Computed values

Task: estimate the PBE+U result for V3Pd2O9 (Cc).
Answer: a-axis lattice constant 7.511 Å, lattice parameter b 17.00 Å, length of lattice vector c 6.846 Å and angle β between the conventional lattice vectors a and c 120.3 degrees

Q: What does DFT-PBE give for Ti12BCSi4 (P-62m) (-1.6% biaxial strain in the (0001) plane)?
A: The a-axis lattice constant is 6.650 Å, the length of lattice vector c is 6.660 Å, the calculated density is 4.619 g/cc, the nearest-neighbor distance averaged over all atoms is 2.464 Å, the shortest bond length from Si to its first coordination sphere is 2.597 Å and the maximum distance from Si to its first-shell neighbors is 2.634 Å.

Task: estimate the DFT-PBEsol result for ordered Ba0.5Sr0.5TiO3 (Pm) (at 1.5 GPa).
Answer: a-axis lattice constant 3.942 Å, lattice parameter b 3.918 Å, length of lattice vector c 7.869 Å, calculated density 5.693 g/cc, nearest-neighbor distance averaged over all atoms 2.064 Å and shortest bond length from Sr to its first coordination sphere 2.657 Å

Q: What does DFT-PBE give for ordered Hf0.5Ti0.5O2 (P21)?
A: The a-axis lattice constant is 5.006 Å, the lattice parameter b is 5.061 Å, the length of lattice vector c is 5.189 Å, the calculated density is 7.438 g/cc, the nearest-neighbor distance averaged over all atoms is 1.993 Å and the angle β between the conventional lattice vectors a and c is 99.64 degrees.
When Hf0.5Ti0.5O2 (Pbcn) is measured, the density is 7.21 g/cm³.

Q: What does DFT-PBEsol give for Ba2TiSnO6 (P4/mmm) (-0.5% biaxial strain in the (001) plane)?
A: The a-axis lattice constant is 4.047 Å, the length of lattice vector c is 8.124 Å, the calculated density is 6.704 g/cc, the nearest-neighbor distance averaged over all atoms is 2.162 Å, the shortest bond length from Sn to its first coordination sphere is 2.024 Å and the maximum distance from Sn to its first-shell neighbors is 2.109 Å.

Task: estimate the PBE+U result for TmCrO3 (Pnma).
Answer: a-axis lattice constant 5.571 Å, lattice parameter b 7.597 Å and length of lattice vector c 5.244 Å
Measurements on TmCrO3 (Pnma) find a = 5.508, b = 7.505, c = 5.211 Å (powder, X-ray diffraction, on the paper's own axes).

Q: What does DFT-PBE give for ordered W0.375Mo0.625N (Cm) (+2% biaxial strain in the (001) plane)?
A: The a-axis lattice constant is 10.15 Å, the lattice parameter b is 5.862 Å, the length of lattice vector c is 5.627 Å, the calculated density is 11.35 g/cc, the nearest-neighbor distance averaged over all atoms is 2.168 Å and the shortest bond length from W to its first coordination sphere is 2.139 Å.

Task: estimate the DFT-PBEsol result for ordered Sn0.125Ge0.875 (P3m1).
Answer: a-axis lattice constant 4.089 Å, length of lattice vector c 13.44 Å, calculated density 5.353 g/cc and nearest-neighbor distance averaged over all atoms 2.481 Å

Task: estimate the DFT-PBE result for LaYGa2S6 (R32) (at 15 GPa).
Answer: a-axis lattice constant 6.647 Å, length of lattice vector c 14.18 Å, calculated density 5.138 g/cc, nearest-neighbor distance averaged over all atoms 2.410 Å and S-site bond length averaged over the 2 nearest neighbours 2.344 Å

Task: estimate the DFT-PBEsol result for a 2D slab of As2Se3.
Answer: a-axis lattice constant 4.139 Å, lattice parameter b 12.02 Å, nearest-neighbor distance averaged over all atoms 2.401 Å, vertical distance between the top and bottom atoms 2.939 Å, shortest bond length from Se to its first coordination sphere 2.384 Å and maximum distance from Se to its first-shell neighbors 2.467 Å

Task: estimate the DFT-PBEsol result for Pt3NiAl4 (R3) (-2.4% biaxial strain in the (0001) plane).
Answer: a-axis lattice constant 6.643 Å, length of lattice vector c 8.519 Å, calculated density 11.51 g/cc, nearest-neighbor distance averaged over all atoms 2.489 Å, shortest bond length from Pt to its first coordination sphere 2.480 Å and maximum distance from Pt to its first-shell neighbors 3.009 Å

Task: estimate the DFT-PBE result for ordered Ga0.75Al0.25P (Pmm2) (-2% uniaxial strain along [001]).
Answer: a-axis lattice constant 3.919 Å, lattice parameter b 7.835 Å, length of lattice vector c 5.391 Å, calculated density 3.611 g/cc, nearest-neighbor distance averaged over all atoms 2.376 Å and shortest bond length from Al to its first coordination sphere 2.373 Å

Task: estimate the DFT (r2SCAN) result for ordered CdS0.5Se0.5 (Cm).
Answer: a-axis lattice constant 15.69 Å, lattice parameter b 4.255 Å, length of lattice vector c 10.12 Å, calculated density 5.135 g/cc, nearest-neighbor distance averaged over all atoms 2.584 Å and angle β between the conventional lattice vectors a and c 105.3 degrees

Task: estimate the DFT-PBEsol result for ThCr2Si2-type BaRu2As2 (I4/mmm).
Answer: a-axis lattice constant 4.148 Å, length of lattice vector c 12.11 Å, calculated density 7.801 g/cc and nearest-neighbor distance averaged over all atoms 2.618 Å
When it is measured, a = 4.152, c = 12.25 Å (ThCr2Si2-type tetragonal, 300 K, powder XRD).

Q: What does DFT-PBEsol give for Zn3O4 (Fd-3m)?
A: The a-axis lattice constant is 8.407 Å, the calculated density is 5.817 g/cc, the nearest-neighbor distance averaged over all atoms is 1.968 Å, the shortest bond length from Zn to its first coordination sphere is 1.942 Å and the maximum distance from Zn to its first-shell neighbors is 2.034 Å.

Q: What does DFT-PBEsol give for W3MnCo4P4 (Pm)?
A: The a-axis lattice constant is 5.793 Å, the lattice parameter b is 3.617 Å, the length of lattice vector c is 6.649 Å, the calculated density is 11.51 g/cc, the nearest-neighbor distance averaged over all atoms is 2.250 Å and the angle β between the conventional lattice vectors a and c is 90.16 degrees.

Q: What does DFT-PBE give for chernovite (YAsO4)?
A: The a-axis lattice constant is 7.150 Å, the length of lattice vector c is 6.360 Å, the calculated density is 4.654 g/cc, the nearest-neighbor distance averaged over all atoms is 1.820 Å, the shortest bond length from Y to its first coordination sphere is 2.324 Å and the maximum distance from Y to its first-shell neighbors is 2.427 Å.
In experiments on it, a = 7.039, c = 6.272 Å (chernovite, single crystal) and the density is 4.85 g/cm³ (chernovite (zircon type)).

Q: What does DFT-PBEsol give for CuPt-ordered In0.5Ga0.5As?
A: The a-axis lattice constant is 4.156 Å, the length of lattice vector c is 20.43 Å, the calculated density is 5.452 g/cc and the nearest-neighbor distance averaged over all atoms is 2.500 Å.

Task: estimate the DFT-PBE result for ordered Ge0.25Si0.75 (P3m1) (+1.5% biaxial strain in the (0001) plane).
Answer: a-axis lattice constant 3.961 Å, length of lattice vector c 6.419 Å, calculated density 2.986 g/cc, nearest-neighbor distance averaged over all atoms 2.403 Å, shortest bond length from Ge to its first coordination sphere 2.432 Å and maximum distance from Ge to its first-shell neighbors 2.447 Å

Task: estimate the rev-vdW-DF2 result for MgGe2SnTe5 (P3m1).
Answer: a-axis lattice constant 4.258 Å, length of lattice vector c 16.32 Å, calculated density 6.002 g/cc, nearest-neighbor distance averaged over all atoms 2.935 Å, shortest bond length from Te to its first coordination sphere 2.834 Å and maximum distance from Te to its first-shell neighbors 3.254 Å

Task: estimate the DFT-PBE result for Sr2CP2Cl2 (C2/m) (-1% biaxial strain in the (001) plane).
Answer: a-axis lattice constant 8.672 Å, lattice parameter b 5.169 Å, length of lattice vector c 8.873 Å, calculated density 2.771 g/cc, nearest-neighbor distance averaged over all atoms 2.384 Å and shortest bond length from P to its first coordination sphere 1.644 Å

Q: What does DFT (r2SCAN) give for WMoGeSi3 (P4mm) (+1% biaxial strain in the (001) plane)?
A: The a-axis lattice constant is 3.270 Å, the length of lattice vector c is 7.882 Å, the calculated density is 8.604 g/cc, the nearest-neighbor distance averaged over all atoms is 2.582 Å, the shortest bond length from Si to its first coordination sphere is 2.548 Å and the maximum distance from Si to its first-shell neighbors is 2.749 Å.

Q: What does DFT-PBEsol give for CdZnSe2 (P3m1)?
A: The a-axis lattice constant is 4.128 Å, the length of lattice vector c is 6.839 Å, the calculated density is 5.523 g/cc, the nearest-neighbor distance averaged over all atoms is 2.493 Å, the shortest bond length from Zn to its first coordination sphere is 2.440 Å and the maximum distance from Zn to its first-shell neighbors is 2.495 Å.

Q: What does PBE+U give for Ba2YV3O8 (Cmmm)?
A: The a-axis lattice constant is 5.619 Å, the lattice parameter b is 5.659 Å and the length of lattice vector c is 12.00 Å.